When NbWGaC (Pm, No. 6) is calculated with r2SCAN meta-GGA, the volume is 14 Å³/atom.

We ran r2SCAN meta-GGA on ordered Ti4Mo0.5W0.5Rh3 (I4/mmm, No. 139) and found that its volume is 15 Å³/atom.

We ran PET-OMAD-S (machine-learned potential) on Ti3Si5C8 (P3m1, No. 156) and found that its volume is 11 Å³/atom.

When Sc6RuTe2 (P-62m, No. 189) is calculated with MACE-MPA-0 (machine-learned potential), the volume is 22 Å³/atom.

When Hf4ZrIr5 (P4/mmm) is calculated with DFT (PBEsol), the volume is 17 Å³/atom.

When Ca2In (Cmcm, No. 63) (at a pressure of 1.5 GPa) is calculated with r2SCAN+D3(BJ), the volume is 30 Å³/atom. Experiment gives Ca2In (Pnma) at ambient pressure a volume of 32.53 Å³/atom (diffraction).

When Ba2InBiO6 (Fm-3m, No. 225) is calculated with PET-OMat-S+D3(BJ) (machine-learned potential), the volume is 16 Å³/atom.

We ran PET-OMat-S (machine-learned potential) on InAl7As7Bi (Cm) and found that its volume is 25 Å³/atom.

We ran r2SCAN+rVV10 on TaCoIrAl5 (Pmm2, No. 25) and found that its volume is 14 Å³/atom.

We ran r2SCAN+rVV10 on Ti3Ag2Al (P4/mmm, No. 123) and found that its volume is 16 Å³/atom.

When RuW3Ni2Co2Al8 (Fmmm, No. 69) is calculated with MACE-MPA-0 (machine-learned potential) (remark: doubtful: it relaxed to a cell whose proportions differ from the given one's by over 8%), the volume is 13 Å³/atom.

We ran r2SCAN meta-GGA on Pd3Cu7 (C2/m) (+1.2% uniaxial strain along [001]) and found that its volume is 13 Å³/atom.